First-principles data

Ca2MgZnN2I2 in Cmm2, on the lattice of Ca2MgCdN2I2; PBEsol; electron effective mass 0.27 electron masses
monoclinic HfO$_2$, biaxially strained by +3% in the (100) plane; GW (G₀W₀@PBE); calculated smallest direct gap 5.668 eV; vs experiment: unstrained HfO2 (monoclinic, P21/c): smallest direct gap 5.61 eV (powder, 300 K, diffuse reflectance)
K2Al3Ga3 in R3m; PET-MAD-S 1.6 (machine-learned potential); volume 23.9 Å³ per atom
SnRuSr$_2$O$_6$ in P4/mmm, at a pressure of 8 GPa; r2SCAN (remark: not the ground state; doubtful); spin polarisation near the Fermi level -91.58 %; largest spin moment on one atom 1.441 μB
AlGaNP in Pm; PBE (remark: without LO-TO splitting); highest zone-center phonon 656 cm⁻¹
rhombohedral InGaPAs in R3m; PBE (remark: without LO-TO splitting); highest zone-center phonon 330 cm⁻¹
orthorhombic Mg$_{14}$ZrSn in Amm2; MACE-MPA-0 (machine-learned potential); volume 22.6 Å³ per atom
In2AlGaN4 in P3m1; PET-OMAD-S (machine-learned potential); formation energy -0.44 eV per atom
tetragonal Cr$_2$Cu$_2$C in P4/mmm; PBE (remark: not the ground state; doubtful); magnetic moment 0.39 μB per atom
MgZnBr4 in Cmmm; PBE; lowest optical phonon at the zone centre (negative if imaginary) -49.37 cm⁻¹; mean electronic relative permittivity 4.066
tetragonal Mn$_2$AgAl in P4/mmm, collinear AFM, moments changing sign from one (110) plane to the next; LDA; volume 13.3 Å³ per atom
trigonal InAlN$_2$ in P3m1, -1.5% uniaxial strain parallel to [0001]; PBEsol; volume 12.8 Å³ per atom
orthorhombic ZrTiMo$_2$Si$_4$ in Pmm2, -2% uniaxial strain parallel to [001]; PBEsol; density of states within about 0.2 eV of the Fermi level 0.573 states/eV per atom
trigonal Cd$_2$SeTe in P3m1; PBE0; calculated band gap 1.57 eV
rhombohedral NiAgCu$_2$ in R$\bar{3}$m; EAM (force field); volume 13.4 Å³ per atom
rhombohedral Ga$_5$AlP$_3$Sb$_3$ in R3, in the Ga$_5$AlAs$_3$Sb$_3$ lattice; PBE; calculated band gap 0.00 eV